DFT results

Crystal; Symmetry; Case; Theory; Remark; Result; experiment
rhombohedral Hg5SSe2Te2; R3m; -; Stillinger-Weber (force field); -; minimum optical phonon frequency ω_min at the Γ point (imaginary modes negative) 23.59 cm⁻¹; -
pyrite-type palladium diantimonide; -; (001) surface plane, 9.7 Å thick film; GGA-PBE; -; electron work function 4.23 eV; -
orthorhombic zinc chloride; -; (100) surface plane, 6.4 Å thick film; PET-OMat-S+D3(BJ) (machine-learned potential); -; surface energy per unit area 0.24 J m⁻²; -
BiSbSe2Te; -; I atom occupying a Se lattice site (I_Se) (next to 1 Bi and 2 Sb) in a sheet, site fraction 1/8; SCAN; -; "calculated maximum gap around the Fermi energy 0.936 eV; calculated HOMO-LUMO gap 0.000 eV"; -
cerium trialuminide; -; (111) slab, approximately 10 Å thick; r²SCAN; -; calculated band gap E_g 0.00 eV; -
MnZnO2; P1; neutral O vacancy (site 3 of 4), 32-atom cell, from the pure elements; r²SCAN; doubtful: it includes the strain energy of another functional's geometry; formation energy E_f 4.27 eV; -
monoclinic RuNiGe2; P21/m; (001) surface plane, 12.6 Å thick film; GGA-PBEsol; -; surface energy per unit area 1.78 J m⁻²; -
cubic lithium; Im-3m; -; GGA-PBEsol; -; bulk elastic modulus 14 GPa; bulk modulus = 11.6 GPa (bcc, 298 K)
monoclinic Ga3AlAs3Sb; Cm; (010) surface plane, 10.2 Å thick film; GGA-PBEsol; -; valence band maximum below the vacuum level 4.92 eV; -
rhodium; -; (311) surface plane, 11.4 Å thick film; GGA-PBEsol; -; electron work function 4.96 eV; Rh (fcc, Fm-3m): work function = 4.8 eV (photoelectric)
Al5P4As; R3m; S substituting for P (site 1 of 4), 1 in 12; HSEsol; doubtful; "net spin magnetic moment per cell 0.500 Bohr magnetons; largest local magnetic moment (spin contribution) 0.015 Bohr magnetons"; -
Cu2CdTiS4; I-42m; neutral Cd-on-Cu antisite, 32-atom cell; GGA-PBEsol; doubtful; "net spin magnetic moment per cell 0.481 Bohr magnetons; largest local magnetic moment (spin contribution) 0.092 Bohr magnetons"; -
CSi7; P3m1; (11-20) surface, 9.1 Å film; WC; -; calculated direct gap E_g,dir 0.648 eV; -
tetragonal scandium tantalate; I-4m2; (100) surface plane, 5.9 Å thick film; LDA; -; electron affinity χ 4.47 eV; -
tetragonal potassium tetrabromopalladate(II); P4/mmm; -; GGA-PBEsol; -; volume 33.1 Å^3/atom; volume = 33.79 Å³/atom (diffraction)
orthorhombic titanium dioxide; Pnma; (001) surface plane, 4.5 Å thick film; GGA-PBEsol; -; electron affinity χ 4.21 eV; TiO2 (phase not stated): electron affinity = 4.1 eV (from conduction band minimum versus vacuum)
hcp zinc; P63/mmc; (10-10) surface plane, 13.6 Å thick film; LDA (VWN); doubtful; D(E) averaged from about 0.4 eV below to about 0.4 eV above E_F 0.238 states/eV per atom; -
rhombohedral KPd2O3; R-3m; neutral K-site vacancy (V_K), 24-site supercell; PW91; doubtful: the moment doesn't fit the electron count, so bands are partly filled on this k-mesh; "net spin magnetic moment per cell 0.500 Bohr magnetons; largest local magnetic moment (spin contribution) 0.071 Bohr magnetons"; -
trigonal Ga3AlIn2N6; P31m; -; HSE06@PBE; -; calculated direct gap E_g,dir 2.415 eV; -
orthorhombic WMoSe3Te; Pmn21; 2D form, 2L; PBE+D3(BJ); -; cleavage energy E_cl 0.61 J m⁻²; -
NiIrSi2; Pmn21; (100) surface, 6.9 Å film; r2SCAN+rVV10; -; electron work function 5.01 eV; -
FeB-type TiSi; Pnma; Sc substituting for Ti, 25% Sc; optB88-vdW; -; D(E) averaged from about 0.4 eV below to about 0.4 eV above E_F 0.515 states/eV per atom; -
D022 VNi3; -; -; GGA-PBE; -; "D(E) averaged from about 0.2 eV below to about 0.2 eV above E_F 0.663 states/eV per atom; average v_F 2.731 10⁵ m/s"; -
trigonal MgZn3O4; P3m1; Mn atom occupying a Zn lattice site (Mn_Zn) (site 3 of 3), site fraction 1/12; r²SCAN; -; "net spin magnetic moment per cell 5 Bohr magnetons; largest local magnetic moment (spin contribution) 4.429 Bohr magnetons"; -
MgSn2Br6; P-31m; -; LDA; -; "a 7.020 angstrom; lattice parameter c 6.208 angstrom"; -
hexagonal MoSSe; P63mc; 2D form, 2L; LDA; doubtful; electron affinity χ 3.69 eV; -
monoclinic Cu2HfZr3; Cm; -; SevenNet-l3i5 (machine-learned potential); doubtful: it relaxed to a cell whose proportions differ from the given one's by over 8%; volume 19.5 Å^3/atom; -
In4Sb3As; P-43m; Hg substituting for In, 1 in 16; revTPSS; -; calculated HOMO-LUMO gap 0.000 eV; -
C49 HfSi2; Cmcm; (100) surface, 3.7 Å film; GGA-PBEsol; -; electron work function 4.49 eV; HfSi2 (Cmcm): work function = 4.51 eV (298 K)
trigonal AuCu3Sn4; P-3m1; (10-10) surface plane, 11.0 Å thick film; PBE+D3(BJ); -; electron work function 4.34 eV; -
orthorhombic nickel monoboride; Cmcm; (001) surface plane, 5.9 Å thick film; GGA-PBE; -; electron work function 5.07 eV; -
Mg2Zn; C2/c; -; GGA-PBEsol; -; D(E) averaged from about 0.2 eV below to about 0.2 eV above E_F 0.312 states/eV per atom; -